Relaxed structures from a DFT study of interstitial Fe in Si3N4 (P63/m)

They can include metastable forms and reference structures, such as a clean host or a free molecule. Learned potentials proposed many of the starting structures, and made any amorphous part.

A periodic cell (FeN48Si36, charge +3, net moment 1 μB), relaxed in HSE06 with forces of up to 0.10 eV/Å left:
85
Lattice="3.8028 -6.5866 5.8122 -7.6055 0 5.8122 -3.8028 -6.5866 -5.8122" pbc="T T T"
N -2.755 -8.791 -2.181
N -6.238 -6.396 -2.182
N -2.419 -4.578 -2.182
N -1.008 -10.984 -0.702
Si -3.581 -9.267 -0.73
N -5.174 -8.576 -0.726
N -9.001 -6.812 -0.7
N -1.396 -6.783 -0.728
Si -6.235 -5.442 -0.729
Si -1.593 -5.057 -0.731
N -4.838 -4.409 -0.727
N -1.396 -1.972 -0.702
N -7.61 -8.814 0.747
N -2.767 -8.768 0.719
N 0.025 -8.776 0.745
Si -6.013 -8.121 0.724
Si -1.371 -7.736 0.722
N -6.209 -6.395 0.72
N -2.431 -4.601 0.719
Si -4.024 -3.91 0.723
N -3.825 -2.179 0.745
Si -0.2 -10.487 0.753
Si -8.978 -7.762 0.755
Si -2.229 -1.521 0.754
Si -5.374 -11.607 2.14
Si 1.331 -5.437 2.136
Si -7.367 -2.713 2.141
Si -2.403 -12.022 2.193
N -3.799 -10.988 2.182
N -1.014 -10.999 2.189
Si -3.583 -9.26 2.162
N -5.187 -8.6 2.175
N -9.014 -6.798 2.189
N -1.368 -6.781 2.175
Si -6.228 -5.443 2.163
Si -9.206 -5.084 2.192
Si -1.599 -5.06 2.162
N -7.615 -4.388 2.182
N -4.851 -4.387 2.174
N 0.006 -4.384 2.183
Si 0.203 -2.659 2.192
N -1.378 -1.97 2.189
N -6.347 -11.412 3.621
Si -0.22 -10.504 3.643
N -7.596 -8.79 3.623
N -2.788 -8.765 3.616
N -0.004 -8.776 3.622
Si -6.005 -8.094 3.612
Si -8.983 -7.735 3.641
Si -1.399 -7.742 3.612
N -6.197 -6.38 3.616
N 1.637 -6.386 3.618
N -2.424 -4.62 3.616
Si -4.006 -3.931 3.612
N -3.809 -2.206 3.622
N -6.705 -1.964 3.619
Si -2.204 -1.531 3.643
Si -7.844 -10.464 3.664
Si 1.571 -8.156 3.665
Si -5.133 -1.154 3.669
Si -6.233 -5.415 5.05
Si -5.391 -11.689 5.123
N -3.828 -10.988 5.06
Si -3.603 -9.277 5.051
N -5.186 -8.569 5.068
N -1.395 -6.794 5.067
Si 1.409 -5.416 5.122
Si -1.574 -5.07 5.051
N -7.601 -4.363 5.057
N -4.826 -4.403 5.067
N 0.023 -4.412 5.06
Si -7.423 -2.659 5.12
N -6.223 -11.195 6.549
N -2.795 -8.78 6.507
Si -6.018 -8.076 6.494
Si -1.409 -7.761 6.494
N -6.21 -6.365 6.505
N 1.395 -6.383 6.55
N -2.407 -4.619 6.507
Si -3.985 -3.931 6.497
N -6.583 -2.188 6.549
N -5.061 -8.352 7.996
N -1.637 -6.792 7.999
N -4.703 -4.627 7.998
Fe -3.803 -6.588 8.715

A periodic cell (FeN48Si36, charge -2, net moment 2 μB), relaxed in HSE06 with forces of up to 0.40 eV/Å left:
85
Lattice="3.8028 -6.5866 5.8122 -7.6055 0 5.8122 -3.8028 -6.5866 -5.8122" pbc="T T T"
N -2.81 -8.792 -2.175
N -6.184 -6.363 -2.179
N -2.506 -4.554 -2.183
Si -1.618 -5.057 -0.768
N -1.044 -11.042 -0.708
Si -3.625 -9.268 -0.727
N -5.212 -8.581 -0.736
N -9.034 -6.796 -0.72
N -1.507 -6.81 -0.725
Si -6.215 -5.405 -0.722
N -4.86 -4.333 -0.742
N -1.381 -1.958 -0.728
Si -0.236 -10.493 0.725
N -2.833 -8.768 0.736
N -0.044 -8.772 0.746
N -7.623 -8.73 0.743
Si -6.019 -8.094 0.741
Si -9.025 -7.737 0.734
Si -1.431 -7.745 0.729
N -6.04 -6.369 0.679
N -2.458 -4.595 0.709
Si -4.023 -3.854 0.701
N -3.815 -2.145 0.689
Si -2.218 -1.506 0.719
N -7.607 -4.43 2.142
N -4.834 -4.254 2.143
Si -2.448 -12.004 2.185
Si -5.42 -11.655 2.185
N -3.832 -10.98 2.189
N -1.066 -10.967 2.172
Si -3.676 -9.25 2.188
N -5.271 -8.634 2.176
N -9.114 -6.808 2.191
N -1.465 -6.78 2.174
Si -5.994 -5.549 2.234
Si 1.377 -5.438 2.169
Si -9.223 -5.056 2.216
Si -1.625 -5.052 2.158
N -0.02 -4.405 2.177
Si -7.415 -2.724 2.18
Si 0.194 -2.687 2.182
N -1.39 -1.964 2.175
N -6.26 -11.287 3.644
Si -7.83 -10.574 3.647
Si -0.267 -10.44 3.618
N -2.838 -8.761 3.633
N -0.048 -8.732 3.623
Si 1.57 -8.109 3.63
Si -6.118 -7.913 3.635
Si -8.949 -7.82 3.638
Si -1.45 -7.722 3.629
N -5.117 -6.394 3.635
N 1.39 -6.38 3.636
Fe -7.528 -5.968 3.627
N -2.438 -4.584 3.624
Si -4.028 -3.882 3.632
N -6.61 -2.178 3.629
N -3.811 -2.159 3.624
Si -2.223 -1.505 3.632
Si -5.211 -1.153 3.632
N -7.635 -8.911 3.651
Si -5.996 -5.558 5.029
Si -5.41 -11.655 5.107
N -3.82 -10.985 5.082
Si -3.672 -9.252 5.086
N -5.276 -8.646 5.092
N -1.466 -6.775 5.081
Si 1.348 -5.441 5.092
Si -1.632 -5.05 5.086
N -7.612 -4.426 5.111
N -0.03 -4.401 5.098
N -4.832 -4.263 5.124
Si -7.405 -2.726 5.079
N -6.271 -11.217 6.548
N -2.834 -8.745 6.532
Si -6.034 -8.128 6.533
Si -1.426 -7.736 6.529
N -2.459 -4.612 6.548
N -6.618 -2.181 6.538
N -6.088 -6.399 6.575
N 1.388 -6.374 6.552
Si -4.025 -3.854 6.567
N -5.208 -8.59 8.005
N -1.436 -6.795 7.984
N -4.838 -4.419 7.994

A periodic cell (FeN48Si36, charge -1, net moment 1 μB), relaxed in HSE06 with forces of up to 0.21 eV/Å left:
85
Lattice="3.8028 -6.5866 5.8122 -7.6055 0 5.8122 -3.8028 -6.5866 -5.8122" pbc="T T T"
N -2.788 -8.789 -2.181
N -6.172 -6.38 -2.181
N -2.552 -4.524 -2.182
Si -1.631 -5.04 -0.798
N -1.039 -11.002 -0.721
Si -3.6 -9.267 -0.729
N -5.188 -8.579 -0.739
N -9.021 -6.796 -0.723
N -1.468 -6.8 -0.726
Si -6.222 -5.435 -0.722
N -4.881 -4.343 -0.725
N -1.386 -1.944 -0.731
Si -0.23 -10.491 0.729
N -7.61 -8.761 0.735
N -2.801 -8.767 0.728
N -0.022 -8.771 0.734
Si -6.008 -8.12 0.727
Si -8.999 -7.737 0.73
Si -1.404 -7.736 0.729
N -6.104 -6.393 0.703
N -2.456 -4.601 0.7
Si -4.024 -3.878 0.712
N -3.813 -2.165 0.709
Si -2.217 -1.513 0.722
N -5.212 -8.684 2.149
Si -1.615 -5.047 2.149
N -7.618 -4.379 2.096
Si -2.434 -12.021 2.182
Si -5.412 -11.655 2.187
N -3.816 -11.002 2.189
N -1.081 -10.949 2.169
Si -3.604 -9.291 2.173
N -9.062 -6.801 2.185
N -1.456 -6.774 2.172
Si -6.123 -5.471 2.189
Si 1.375 -5.432 2.175
Si -9.239 -5.043 2.246
N -0.012 -4.395 2.18
N -4.818 -4.339 2.169
Si -7.412 -2.679 2.182
Si 0.206 -2.681 2.174
N -1.381 -1.971 2.173
N -6.25 -11.246 3.646
Si -7.824 -10.533 3.64
Si -0.305 -10.42 3.628
N -7.598 -8.832 3.64
N -2.82 -8.761 3.635
N -0.051 -8.72 3.628
Si -5.98 -8.18 3.637
Si 1.565 -8.097 3.634
Si -8.972 -7.781 3.635
Si -1.437 -7.704 3.631
N -5.666 -6.508 3.636
N 1.397 -6.369 3.636
Fe -7.609 -5.842 3.627
N -2.432 -4.597 3.621
Si -4.014 -3.887 3.63
N -6.6 -2.169 3.634
N -3.804 -2.172 3.628
Si -2.21 -1.518 3.628
Si -5.197 -1.151 3.633
Si -5.413 -11.658 5.115
N -3.812 -11.008 5.078
Si -3.604 -9.294 5.101
N -5.217 -8.689 5.126
N -1.452 -6.771 5.088
Si -6.125 -5.471 5.075
Si 1.364 -5.431 5.09
Si -1.614 -5.049 5.083
N -0.015 -4.394 5.099
N -4.812 -4.345 5.097
Si -7.409 -2.677 5.086
N -7.618 -4.377 5.155
N -2.808 -8.742 6.54
Si -6.022 -8.124 6.545
Si -1.404 -7.732 6.534
N 1.404 -6.377 6.543
N -2.444 -4.617 6.545
N -6.602 -2.162 6.538
N -6.274 -11.226 6.558
N -6.137 -6.394 6.559
Si -4.017 -3.887 6.551
N -5.198 -8.554 8.009
N -1.425 -6.792 7.989
N -4.833 -4.405 7.994

A periodic cell (FeN48Si36, charge +3, net moment 1 μB), relaxed in DD-RSH-CAM:
85
Lattice="3.8028 -6.5866 5.8122 -7.6055 0 5.8122 -3.8028 -6.5866 -5.8122" pbc="T T T"
N -2.771 -8.78 -2.185
N -6.224 -6.382 -2.186
N -2.414 -4.602 -2.181
N -1.006 -10.985 -0.715
Si -3.593 -9.256 -0.732
N -5.188 -8.567 -0.736
N -8.991 -6.816 -0.724
N -1.392 -6.796 -0.727
Si -6.244 -5.445 -0.727
Si -1.575 -5.077 -0.737
N -4.828 -4.43 -0.726
N -1.382 -1.96 -0.715
Si -0.195 -10.497 0.744
N -7.61 -8.806 0.714
N -2.786 -8.758 0.719
Si -6.018 -8.115 0.721
Si -8.98 -7.759 0.737
Si -1.381 -7.745 0.725
N -6.21 -6.391 0.722
N -2.415 -4.631 0.721
Si -4.011 -4.018 0.72
N -3.809 -2.197 0.729
Si -2.141 -1.463 0.74
N 0.01 -8.783 0.766
Si -2.408 -12 2.192
Si -5.361 -11.607 2.153
N -3.791 -10.967 2.183
N -1.009 -10.991 2.19
Si -3.594 -9.244 2.167
N -5.194 -8.582 2.174
N -9.011 -6.804 2.178
N -1.374 -6.8 2.185
Si -6.234 -5.45 2.17
Si 1.333 -5.431 2.153
Si -9.205 -5.092 2.182
Si -1.585 -5.08 2.175
N -7.612 -4.401 2.182
N -4.834 -4.409 2.171
N -0.002 -4.383 2.178
Si -7.4 -2.72 2.157
Si 0.215 -2.668 2.182
N -1.367 -1.958 2.178
N -3.794 -2.209 3.516
N -6.306 -11.348 3.624
Si -0.206 -10.528 3.643
N -7.603 -8.777 3.62
N -2.8 -8.761 3.628
Si -6.011 -8.093 3.62
Si -8.991 -7.737 3.634
Si -1.414 -7.745 3.629
N -6.191 -6.377 3.623
N 1.523 -6.379 3.632
N -2.419 -4.625 3.62
Si -3.997 -3.944 3.613
N -6.674 -2.017 3.613
Si -2.192 -1.509 3.629
Si -5.139 -1.157 3.639
Si -7.826 -10.457 3.656
N -0.016 -8.79 3.733
Si 1.561 -8.128 3.66
Si -5.387 -11.682 5.105
N -3.818 -10.984 5.071
Si -3.621 -9.273 5.061
N -5.199 -8.568 5.078
N -1.406 -6.793 5.078
Si -6.222 -5.419 5.062
Si 1.391 -5.4 5.1
Si -1.577 -5.06 5.067
N -7.597 -4.374 5.062
N -4.819 -4.394 5.068
N 0.008 -4.392 5.071
Si -7.405 -2.671 5.101
N -6.223 -11.21 6.541
N -2.813 -8.77 6.525
Si -6.028 -8.084 6.514
Si -1.469 -7.714 6.513
N -6.202 -6.366 6.518
N 1.404 -6.36 6.544
N -2.41 -4.621 6.521
Si -3.99 -3.927 6.513
N -6.582 -2.188 6.539
N -5.118 -8.426 8.001
N -1.524 -6.786 7.984
N -4.733 -4.573 8.001
Fe -3.813 -6.572 8.725

A periodic cell (FeN48Si36, charge +2, net moment 4 μB), relaxed in DD-RSH-CAM with forces of up to 0.14 eV/Å left:
85
Lattice="3.8028 -6.5866 5.8122 -7.6055 0 5.8122 -3.8028 -6.5866 -5.8122" pbc="T T T"
N -2.769 -8.785 -2.181
N -6.214 -6.385 -2.183
N -2.418 -4.598 -2.183
N -1.003 -10.995 -0.721
Si -3.591 -9.27 -0.73
N -5.175 -8.567 -0.726
N -9.02 -6.807 -0.721
N -1.409 -6.791 -0.729
Si -6.226 -5.435 -0.728
Si -1.591 -5.066 -0.729
N -4.828 -4.409 -0.726
N -1.385 -1.966 -0.72
Si -0.199 -10.495 0.74
N -7.609 -8.795 0.735
N -2.778 -8.768 0.719
N 0.012 -8.781 0.734
Si -6.015 -8.111 0.721
Si -8.988 -7.756 0.738
Si -1.379 -7.743 0.721
N -6.197 -6.387 0.721
N -2.43 -4.61 0.719
Si -4.015 -3.907 0.722
N -3.813 -2.183 0.735
Si -2.22 -1.517 0.739
Si -2.399 -12.018 2.184
Si -5.359 -11.615 2.152
N -3.786 -10.98 2.181
N -1.005 -11.001 2.183
Si -3.59 -9.256 2.165
N -5.187 -8.579 2.176
N -9.029 -6.805 2.18
N -1.391 -6.792 2.175
Si -6.217 -5.442 2.168
Si 1.332 -5.419 2.153
Si -9.204 -5.09 2.185
Si -1.603 -5.071 2.166
N -7.61 -4.408 2.181
N -4.836 -4.393 2.174
N -0.011 -4.383 2.181
Si -7.38 -2.731 2.155
Si 0.199 -2.663 2.186
N -1.377 -1.961 2.182
N -6.298 -11.317 3.621
Si -0.212 -10.507 3.639
N -7.601 -8.769 3.624
N -2.798 -8.763 3.621
N -0.017 -8.783 3.624
Si -6.008 -8.087 3.62
Si -8.994 -7.736 3.636
Si -1.405 -7.745 3.621
N -6.182 -6.372 3.624
N 1.546 -6.387 3.618
N -2.425 -4.63 3.622
Si -4.001 -3.928 3.619
N -3.792 -2.207 3.624
N -6.652 -2.066 3.622
Si -2.199 -1.52 3.638
Si -7.831 -10.446 3.65
Si 1.556 -8.149 3.653
Si -5.135 -1.171 3.651
Si -5.388 -11.67 5.104
N -3.815 -10.983 5.071
Si -3.604 -9.269 5.065
N -5.188 -8.565 5.073
N -1.404 -6.799 5.077
Si -6.223 -5.421 5.068
Si 1.395 -5.421 5.101
Si -1.583 -5.074 5.066
N -7.602 -4.382 5.07
N -4.821 -4.402 5.073
N 0.01 -4.408 5.069
Si -7.412 -2.677 5.105
N -6.22 -11.199 6.544
N -2.8 -8.769 6.526
Si -6.02 -8.094 6.512
Si -1.395 -7.756 6.516
N -6.191 -6.371 6.526
N 1.404 -6.378 6.54
N -2.418 -4.624 6.525
Si -3.997 -3.915 6.512
N -6.587 -2.189 6.543
N -5.111 -8.446 7.996
N -1.546 -6.791 7.999
N -4.756 -4.525 7.995
Fe -3.803 -6.589 8.715

A periodic cell (FeN48Si36, charge +1, net moment 3 μB), relaxed in DD-RSH-CAM:
85
Lattice="3.8028 -6.5866 5.8122 -7.6055 0 5.8122 -3.8028 -6.5866 -5.8122" pbc="T T T"
N -2.78 -8.775 -2.182
N -6.207 -6.382 -2.182
N -2.422 -4.609 -2.183
N -1.015 -10.989 -0.719
Si -3.594 -9.265 -0.73
N -5.179 -8.559 -0.728
N -9.008 -6.802 -0.718
N -1.41 -6.795 -0.729
Si -6.223 -5.431 -0.729
Si -1.59 -5.07 -0.73
N -4.821 -4.411 -0.729
N -1.386 -1.975 -0.718
Si -0.204 -10.496 0.734
N -7.607 -8.79 0.729
N -2.785 -8.766 0.721
N 0.006 -8.782 0.729
Si -6.015 -8.107 0.723
Si -8.987 -7.753 0.734
Si -1.382 -7.746 0.722
N -6.196 -6.382 0.722
N -2.427 -4.618 0.721
Si -4.011 -3.912 0.722
N -3.807 -2.192 0.729
Si -2.219 -1.518 0.734
Si -2.41 -12.016 2.183
Si -5.38 -11.638 2.161
N -3.798 -10.98 2.178
N -1.011 -11 2.181
Si -3.594 -9.261 2.17
N -5.184 -8.568 2.175
N -9.02 -6.802 2.181
N -1.399 -6.795 2.174
Si -6.22 -5.434 2.17
Si 1.36 -5.428 2.16
Si -9.199 -5.081 2.183
Si -1.594 -5.072 2.17
N -7.608 -4.398 2.178
N -4.825 -4.402 2.175
N -0.002 -4.39 2.178
Si -7.389 -2.699 2.161
Si 0.201 -2.671 2.183
N -1.379 -1.966 2.181
N -6.264 -11.27 3.63
Si -7.823 -10.478 3.644
Si -0.209 -10.503 3.635
N -7.603 -8.779 3.627
N -2.792 -8.764 3.624
N -0.005 -8.783 3.627
Si -6.012 -8.096 3.622
Si 1.577 -8.126 3.644
Si -8.991 -7.743 3.635
Si -1.393 -7.748 3.622
N -6.191 -6.376 3.624
N 1.484 -6.379 3.629
N -2.424 -4.625 3.623
Si -4.003 -3.92 3.622
N -3.8 -2.201 3.627
N -6.627 -2.117 3.629
Si -2.208 -1.519 3.635
Si -5.162 -1.162 3.645
Si -5.387 -11.666 5.098
N -3.809 -10.982 5.076
Si -3.599 -9.268 5.07
N -5.184 -8.56 5.075
N -1.406 -6.799 5.075
Si -6.224 -5.424 5.071
Si 1.388 -5.423 5.097
Si -1.584 -5.073 5.07
N -7.604 -4.388 5.076
N -4.819 -4.407 5.075
N 0.005 -4.399 5.076
Si -7.408 -2.678 5.097
N -6.225 -11.204 6.542
N -2.788 -8.775 6.523
Si -6.022 -8.097 6.519
Si -1.388 -7.755 6.52
N -6.203 -6.375 6.523
N 1.407 -6.378 6.542
N -2.417 -4.616 6.523
Si -4 -3.913 6.519
N -6.589 -2.184 6.542
N -5.145 -8.494 7.987
N -1.484 -6.798 7.988
N -4.781 -4.474 7.987
Fe -3.803 -6.589 8.714

A periodic cell (FeN48Si36, charge -1, net moment 3 μB), relaxed in DD-RSH-CAM:
85
Lattice="3.8028 -6.5866 5.8122 -7.6055 0 5.8122 -3.8028 -6.5866 -5.8122" pbc="T T T"
N -2.801 -8.752 -2.182
N -6.178 -6.375 -2.183
N -2.429 -4.638 -2.183
N -1.056 -10.955 -0.718
Si -3.602 -9.257 -0.729
N -5.183 -8.549 -0.735
N -8.955 -6.784 -0.717
N -1.415 -6.804 -0.734
Si -6.214 -5.428 -0.73
Si -1.592 -5.08 -0.729
N -4.809 -4.413 -0.735
N -1.396 -2.027 -0.718
Si -0.218 -10.498 0.723
N -7.601 -8.774 0.716
N -2.798 -8.752 0.722
N -0.01 -8.784 0.717
Si -6.012 -8.101 0.719
Si -8.981 -7.738 0.724
Si -1.389 -7.746 0.72
N -6.178 -6.377 0.721
N -2.431 -4.636 0.722
Si -4.007 -3.92 0.719
N -3.798 -2.207 0.718
Si -2.21 -1.53 0.723
Si -2.418 -12.019 2.172
Si -5.39 -11.646 2.175
N -3.792 -10.975 2.167
N -1.011 -11 2.181
Si -3.594 -9.26 2.177
N -5.173 -8.543 2.172
N -9.018 -6.802 2.182
N -1.427 -6.798 2.172
Si -6.221 -5.435 2.176
Si 1.372 -5.434 2.175
Si -9.199 -5.074 2.172
Si -1.593 -5.071 2.177
N -7.607 -4.407 2.167
N -4.81 -4.426 2.172
N -0.009 -4.386 2.167
Si -7.39 -2.688 2.174
Si 0.208 -2.674 2.172
N -1.379 -1.966 2.181
N -6.134 -11.063 3.641
Si -7.813 -10.543 3.631
Si -0.198 -10.489 3.628
N -7.607 -8.802 3.634
N -2.779 -8.758 3.625
N 0.015 -8.776 3.633
Si -6.019 -8.124 3.63
Si 1.625 -8.084 3.631
Si -8.983 -7.761 3.629
Si -1.365 -7.74 3.63
N -6.193 -6.391 3.625
N 1.233 -6.371 3.64
N -2.435 -4.617 3.626
Si -4.023 -3.903 3.63
N -6.516 -2.325 3.639
N -3.817 -2.19 3.633
Si -2.227 -1.517 3.628
Si -5.217 -1.14 3.633
Si -5.374 -11.645 5.085
N -3.785 -10.971 5.092
Si -3.582 -9.257 5.08
N -5.166 -8.542 5.088
N -1.43 -6.793 5.089
Si -6.224 -5.446 5.08
Si 1.363 -5.422 5.085
Si -1.602 -5.063 5.081
N -7.606 -4.411 5.091
N -4.813 -4.431 5.087
N -0.016 -4.382 5.092
Si -7.398 -2.696 5.085
N -6.241 -11.221 6.528
N -2.763 -8.786 6.535
Si -6.026 -8.12 6.534
Si -1.365 -7.748 6.534
N -6.228 -6.391 6.534
N 1.428 -6.385 6.528
N -2.421 -4.588 6.535
Si -4.019 -3.897 6.534
N -6.596 -2.159 6.527
N -5.235 -8.676 7.97
N -1.277 -6.786 7.972
N -4.897 -4.298 7.97
Fe -3.795 -6.595 8.73

A periodic cell (FeN48Si36, charge -2), relaxed in DD-RSH-CAM with forces of up to 0.25 eV/Å left:
85
Lattice="3.8028 -6.5866 5.8122 -7.6055 0 5.8122 -3.8028 -6.5866 -5.8122" pbc="T T T"
N -2.783 -8.781 -2.157
N -6.191 -6.357 -2.201
N -2.443 -4.55 -2.179
Si -6.191 -5.38 -0.77
Si -1.579 -5.092 -0.755
N -4.819 -4.336 -0.762
N -1.026 -11.13 -0.688
Si -3.616 -9.256 -0.727
N -5.21 -8.575 -0.729
N -8.999 -6.809 -0.706
N -1.535 -6.816 -0.669
N -1.385 -1.939 -0.728
N -6.004 -6.34 0.605
Si -0.219 -10.505 0.713
N -0.053 -8.783 0.741
N -2.418 -4.587 0.705
Si -3.992 -3.868 0.69
N -3.804 -2.162 0.686
Si -2.219 -1.504 0.73
N -2.832 -8.788 0.751
N -7.603 -8.731 0.777
Si -6.013 -8.056 0.75
Si -1.443 -7.75 0.753
Si -8.999 -7.732 0.761
Si -6.067 -5.5 2.129
N -4.805 -4.296 2.123
Si -2.436 -11.998 2.174
Si -5.395 -11.684 2.183
N -3.824 -10.976 2.193
N -1.026 -10.991 2.169
Si -3.674 -9.242 2.202
N -5.236 -8.553 2.19
N -9.107 -6.787 2.198
N -1.46 -6.781 2.194
Si 1.343 -5.444 2.174
Si -9.203 -5.052 2.198
Si -1.62 -5.053 2.173
N -7.588 -4.389 2.159
N -0.025 -4.385 2.194
Si -7.42 -2.679 2.177
Si 0.209 -2.662 2.211
N -1.385 -1.956 2.183
Fe -7.513 -6.213 3.34
N -6.234 -11.354 3.643
Si -0.219 -10.456 3.609
N -2.832 -8.748 3.64
N -0.032 -8.746 3.616
Si 1.568 -8.096 3.624
Si -6.259 -7.969 3.588
Si -1.433 -7.731 3.638
N 1.359 -6.378 3.639
N -2.458 -4.612 3.636
Si -4.041 -3.894 3.638
N -6.612 -2.155 3.636
N -3.804 -2.171 3.622
Si -2.219 -1.5 3.639
Si -5.193 -1.157 3.64
Si -7.828 -10.715 3.653
N -7.651 -9.082 3.678
Si -8.83 -7.849 3.689
N -5.558 -6.204 3.724
Si -5.378 -11.672 5.103
N -3.806 -10.965 5.074
Si -3.689 -9.224 5.078
N -5.277 -8.576 5.069
N -1.447 -6.783 5.089
Si 1.327 -5.452 5.102
Si -6.118 -5.39 5.106
Si -1.626 -5.056 5.092
N -7.592 -4.383 5.124
N -0.032 -4.396 5.1
Si -7.406 -2.671 5.098
N -4.83 -4.227 5.158
N -6.233 -11.195 6.539
N -2.833 -8.735 6.527
Si -6.057 -8.101 6.508
Si -1.41 -7.749 6.528
N -6.215 -6.374 6.547
N 1.358 -6.38 6.557
N -2.439 -4.617 6.559
Si -4.002 -3.853 6.593
N -6.608 -2.158 6.558
N -5.209 -8.542 7.986
N -1.41 -6.816 7.981
N -4.824 -4.504 7.983

A periodic cell (FeN48Si36, charge -2), relaxed in DD-RSH-CAM with forces of up to 0.14 eV/Å left:
85
Lattice="3.8028 -6.5866 5.8122 -7.6055 0 5.8122 -3.8028 -6.5866 -5.8122" pbc="T T T"
N -2.807 -8.798 -2.165
N -6.177 -6.363 -2.194
N -2.498 -4.521 -2.191
Si -6.198 -5.388 -0.761
Si -1.586 -5.155 -0.832
N -1.033 -11.043 -0.705
Si -3.621 -9.273 -0.716
N -5.207 -8.581 -0.722
N -9.032 -6.806 -0.718
N -4.841 -4.323 -0.749
N -1.373 -1.969 -0.732
N -1.74 -6.867 -0.603
N -6.01 -6.351 0.628
Si -0.225 -10.49 0.724
N -7.608 -8.733 0.748
Si -9.019 -7.752 0.739
N -2.397 -4.577 0.676
Si -3.965 -3.858 0.678
N -3.798 -2.146 0.686
Si -2.204 -1.507 0.721
N -2.837 -8.857 0.776
N -0.059 -8.767 0.755
Si -6.014 -8.073 0.755
Si -1.489 -7.78 0.786
Si -6.023 -5.463 2.114
Si -1.618 -5.057 2.146
N -7.581 -4.397 2.089
N -4.783 -4.272 2.12
Si -2.436 -12.006 2.175
Si -5.421 -11.676 2.194
N -3.838 -11.007 2.207
N -1.055 -10.968 2.17
Si -3.673 -9.284 2.214
N -5.238 -8.594 2.193
N -9.11 -6.812 2.179
N -1.485 -6.786 2.204
Si 1.387 -5.43 2.188
Si -9.216 -5.058 2.231
N -0.012 -4.409 2.178
Si -7.418 -2.693 2.167
Si 0.202 -2.69 2.196
N -1.382 -1.964 2.18
Fe -7.499 -6.051 3.445
N -6.254 -11.276 3.648
Si -0.259 -10.428 3.612
N -2.833 -8.766 3.647
N -0.043 -8.722 3.625
Si 1.573 -8.104 3.629
Si -6.146 -7.957 3.619
Si -1.448 -7.723 3.647
N 1.401 -6.375 3.646
N -5.443 -6.278 3.647
N -2.435 -4.599 3.624
Si -4.014 -3.884 3.632
N -6.604 -2.189 3.627
N -3.801 -2.164 3.628
Si -2.211 -1.504 3.64
Si -5.204 -1.164 3.639
Si -7.827 -10.56 3.654
N -7.661 -8.895 3.673
Si -8.969 -7.758 3.717
Si -5.405 -11.663 5.108
N -3.816 -10.982 5.072
Si -3.671 -9.248 5.091
N -5.261 -8.595 5.087
N -1.463 -6.78 5.095
Si -6.065 -5.491 5.099
Si 1.358 -5.435 5.096
Si -1.623 -5.057 5.088
N -7.56 -4.461 5.067
N -0.027 -4.408 5.095
N -4.81 -4.28 5.131
Si -7.4 -2.731 5.078
N -2.826 -8.737 6.528
Si -6.057 -8.111 6.526
Si -1.411 -7.744 6.534
N 1.401 -6.374 6.547
N -6.611 -2.202 6.54
N -6.251 -11.204 6.551
N -6.111 -6.385 6.588
N -2.443 -4.614 6.555
Si -4.006 -3.855 6.573
N -5.21 -8.571 7.996
N -1.436 -6.812 7.991
N -4.823 -4.419 8

A periodic cell (FeN48Si36, charge -3, net moment 1 μB), relaxed in DD-RSH-CAM with forces of up to 0.16 eV/Å left:
85
Lattice="3.8028 -6.5866 5.8122 -7.6055 0 5.8122 -3.8028 -6.5866 -5.8122" pbc="T T T"
N -2.781 -8.794 -2.194
N -6.151 -6.379 -2.167
N -2.414 -4.653 -2.165
Si -3.586 -9.275 -0.731
N -5.121 -8.515 -0.726
N -1.414 -6.851 -0.748
N -9.12 -6.702 -0.723
Si -6.183 -5.445 -0.728
Si -1.59 -5.13 -0.721
N -4.781 -4.426 -0.721
N -1.374 -2.012 -0.716
N -1.051 -10.931 -0.636
Si -9 -7.732 0.644
N -7.61 -8.756 0.687
N -2.773 -8.784 0.731
N 0.025 -8.79 0.734
Si -6.004 -8.119 0.701
Si -1.369 -7.783 0.716
N -6.186 -6.396 0.715
N -2.426 -4.689 0.723
Si -3.989 -3.938 0.735
N -3.757 -2.241 0.697
Si -2.19 -1.526 0.737
Si -0.207 -10.498 0.774
Si 1.329 -5.403 2.116
Si -2.483 -12.03 2.195
N -3.843 -10.992 2.16
N -1.027 -11.007 2.214
Si -3.604 -9.306 2.178
N -5.156 -8.534 2.156
N -9.034 -6.831 2.159
N -1.374 -6.842 2.168
Si -6.203 -5.47 2.174
Si -9.186 -5.108 2.199
Si -1.603 -5.126 2.181
N -4.801 -4.465 2.158
N -7.598 -4.435 2.193
N -0.046 -4.394 2.16
Si -7.366 -2.72 2.195
Si 0.212 -2.68 2.162
N -1.326 -1.928 2.166
Si -0.19 -10.516 3.641
N -7.613 -8.859 3.621
N -2.768 -8.774 3.632
N 0.039 -8.797 3.624
Si -6.018 -8.212 3.629
Si -8.964 -7.812 3.6
Si -1.357 -7.767 3.645
N -6.215 -6.443 3.609
N 1.394 -6.352 3.621
N -2.437 -4.777 3.613
Si -3.973 -3.9 3.608
N -6.549 -2.343 3.65
N -3.669 -2.313 3.628
Si -2.243 -1.549 3.629
Si -7.723 -10.67 3.665
Si 1.63 -8.089 3.65
N -5.948 -10.787 3.777
Si -6.214 -5.469 5.042
N -4.823 -4.464 5.027
Si -5.323 -11.558 5.15
Si -3.548 -9.24 5.112
N -5.117 -8.491 5.114
N -1.363 -6.834 5.105
Si 1.406 -5.41 5.11
Si -1.585 -5.1 5.072
N -7.616 -4.452 5.088
N 0.005 -4.405 5.067
Si -7.394 -2.742 5.075
N -3.712 -10.954 5.176
Si -6.002 -8.103 6.536
N -6.263 -6.397 6.502
N 1.431 -6.389 6.537
N -2.424 -4.542 6.454
Si -4.031 -3.886 6.453
N -6.583 -2.207 6.51
N -6.197 -11.139 6.608
N -2.736 -8.767 6.573
Si -1.299 -7.75 6.609
N -4.926 -4.334 7.857
N -5.143 -8.524 7.99
N -1.186 -6.797 7.992
Si -1.768 -5.111 8.026
Fe -4.125 -6.172 8.593
Si -2.327 -7.202 9.364
